{"compound": "ScZr2Au", "space_group": "P4mm", "method": "r2SCAN", "V_zz at the Au nucleus [×10²¹ V/m²]": -15.8, "asymmetry parameter η of the Au EFG tensor": 0.00}
{"compound": "film of TmOI(001) on Ba2BiSbO6(01-12)", "method": "r²SCAN+rVV10 with HSE06 band edges", "remark": "4f levels left out", "E_v(TmOI) - E_v(Ba2BiSbO6) [eV]": -1.32, "E_c(TmOI) - E_c(Ba2BiSbO6) [eV]": 0.09}
{"compound": "Y3Au3Sb4", "space_group": "I-43d", "method": "r2SCAN", "V_zz at the Au nucleus [×10²¹ V/m²]": 1.32, "asymmetry parameter η of the Au EFG tensor": 0.00, "Au quadrupolar coupling magnitude [MHz]": 17.4, "highest NQR transition frequency for Au [MHz]": 8.71}
{"compound": "Cu2SnO3", "space_group": "Imm2, No. 44", "system": "electrons in the conduction band", "method": "HSE06 + SOC", "Seebeck coefficient S at T = 600 K and doping concentration 1e+18 cm⁻³ [μV/K]": -18, "Seebeck coefficient S at T = 600 K and doping concentration 1e+19 cm⁻³ [μV/K]": -20, "Seebeck coefficient S at T = 600 K and doping concentration 1e+20 cm⁻³ [μV/K]": -37, "Seebeck coefficient S at T = 600 K and doping concentration 1e+21 cm⁻³ [μV/K]": -33}
{"compound": "K2TcI2Br4", "space_group": "C2/m", "method": "r²SCAN + SOC", "magnetocrystalline anisotropy coefficient [MJ/m³]": 0.011, "magnetic anisotropy ΔE [meV per magnetic atom]": 0.021}
{"compound": "anhydrous sodium sulfate", "space_group": "Cmcm, No. 63", "method": "r2SCAN", "u_rms(O) along a at 298 K [Å]": 0.141, "rms displacement of O along the b axis at 298 K [Å]": 0.134, "root-mean-square displacement of oxygen along the c axis at 298 K [Å]": 0.127}
{"compound": "ordered In0.5Al0.5Sb", "space_group": "R3m, No. 160", "system": "Sb vacancy, site 3a at 0 0 0.62", "method": "DD-RSH-CAM", "remark": "further charges may be stable", "(2-/3-) triple acceptor level above the valence band [eV]": 1.09, "(2-/3-) triple acceptor level below the conduction band [eV]": 0.14}
{"compound": "Ca2Sc2Si2O", "space_group": "I4/mmm, No. 139", "system": "hole transport", "method": "HSE06 + SOC", "Seebeck coefficient S at T = 300 K and doping concentration 1e+18 cm⁻³ [μV/K]": -18, "Seebeck coefficient S at T = 300 K and doping concentration 1e+19 cm⁻³ [μV/K]": -14, "Seebeck coefficient S at T = 300 K and doping concentration 1e+20 cm⁻³ [μV/K]": 32, "Seebeck coefficient S at T = 300 K and doping concentration 1e+21 cm⁻³ [μV/K]": 16}
{"compound": "TlAgTiF6", "space_group": "P3, No. 143", "method": "r²SCAN shifted to the HSE06 gap", "photon energy at which the direct absorption coefficient reaches 1 μm⁻¹ [eV]": 4.82, "calculated absorption onset energy minus bandgap [eV]": 0.13, "photon energy at which the direct absorption coefficient reaches 10 μm⁻¹ [eV]": 4.85, "absorption coefficient at 589 nm from direct transitions [per μm]": 0.00, "ideal PCE at 0.5 μm absorber thickness (direct transitions only) [%]": 0.0}
{"compound": "R-3m KBiS2(11-20) on Pm-3m SrTiO3(100)", "method": "r²SCAN+rVV10 with HSE06 band edges", "remark": "this method missed its lab check", "E_c(KBiS2) - E_c(SrTiO3) [eV]": -0.49}
{"compound": "Ti3MnFe4", "space_group": "P4/mmm, No. 123", "method": "r²SCAN + SOC", "Mn orbital magnetic moment (spin quantization axis along c) [Bohr magnetons]": 0.006, "local orbital moment on Mn for spin quantisation along the a axis [Bohr magnetons]": -0.001}
{"compound": "Pd2AuSn4", "space_group": "R-3m, No. 166", "method": "r2SCAN", "V_zz at the Au nucleus [×10²¹ V/m²]": -19.5, "asymmetry parameter η of the Au EFG tensor": 0.00}
{"compound": "BaSi4O9", "space_group": "P321, No. 150", "system": "substitutional Cl impurity at the O site, site 6g at 0.11 0.79 0.33, in the growth that favours it most", "method": "r²SCAN with HSE06 band edges", "remark": "further charges may be stable", "E_form at the VBM (q = +1) [eV]": -0.88}
{"compound": "Mg14ZrAl", "space_group": "Amm2", "method": "r2SCAN", "mean atoms-in-molecules (AIM) charge on Mg [e]": 0.47}
{"compound": "Ba4Ti3O10", "space_group": "Fmm2, No. 42", "system": "Ba self-interstitial, in the growth that favours it most", "method": "r²SCAN with HSE06 band edges", "remark": "further charges may be stable", "E_form at the VBM (q = +2) [eV]": -1.35}
{"compound": "Mn2PaNbO8", "space_group": "P1", "method": "r²SCAN+U", "Mn spin moment magnitude (with SOC) [Bohr magnetons]": 3.27}
{"compound": "Sc5Ni2Ir", "space_group": "I4/mcm, No. 140", "system": "193Ir Mössbauer spectrum", "method": "r2SCAN", "Mössbauer quadrupole splitting of iridium [mm/s]": -2.38, "V_zz at the Ir nucleus [×10²¹ V/m²]": -15.4, "asymmetry parameter η of the Ir EFG tensor": 0.00}
{"compound": "stannite Cu2HgSiTe4", "system": "neutral Si vacancy, Si-rich", "method": "r²SCAN+rVV10", "remark": "ends as Cu on Si's site, 4.2 Å from a vacancy of Cu", "defect formation energy [eV]": 0.81}
{"compound": "RhPt3Al4", "space_group": "R3, No. 146", "method": "r2SCAN", "V_zz at the Pt nucleus [×10²¹ V/m²]": 5.19, "asymmetry parameter η of the Pt EFG tensor": 0.57}
{"compound": "monazite-type lead(II) chromate", "system": "on the r2SCAN structure", "method": "G₀W₀@PBE", "calculated minimum vertical gap between the valence and conduction bands [eV]": 3.32, "measured": "band gap 2.3 eV (monazite, monoclinic P21/n, optical absorption)"}
{"compound": "K6Si2O7", "space_group": "P21/c, No. 14", "system": "substitutional Ba impurity at the K site, site 4e at 0.29 0.53 0.05, in the growth that favours it most", "method": "r²SCAN with HSE06 band edges", "remark": "further charges may be stable", "formation energy with the Fermi level at midgap [eV]": -0.61}
{"compound": "Ti4AuSi4", "space_group": "C2/m, No. 12", "system": "197Au Mössbauer spectrum", "method": "r2SCAN", "Mössbauer quadrupole splitting of gold [mm/s]": 0.70, "V_zz at the Au nucleus [×10²¹ V/m²]": 5.82, "asymmetry parameter η of the Au EFG tensor": 0.90}
{"compound": "PbPdF4", "space_group": "I4/mcm", "system": "holes", "method": "HSE06 + SOC", "maximum power factor divided by relaxation time at 300 K [×10¹⁰ W/(m K² s)]": 4.1}
{"compound": "MnRh3Zn4", "space_group": "P4/mmm, No. 123", "method": "r²SCAN + SOC", "Mn orbital magnetic moment (spin quantization axis along c) [Bohr magnetons]": 0.003, "local orbital moment on Mn for spin quantisation along the a axis [Bohr magnetons]": 0.019}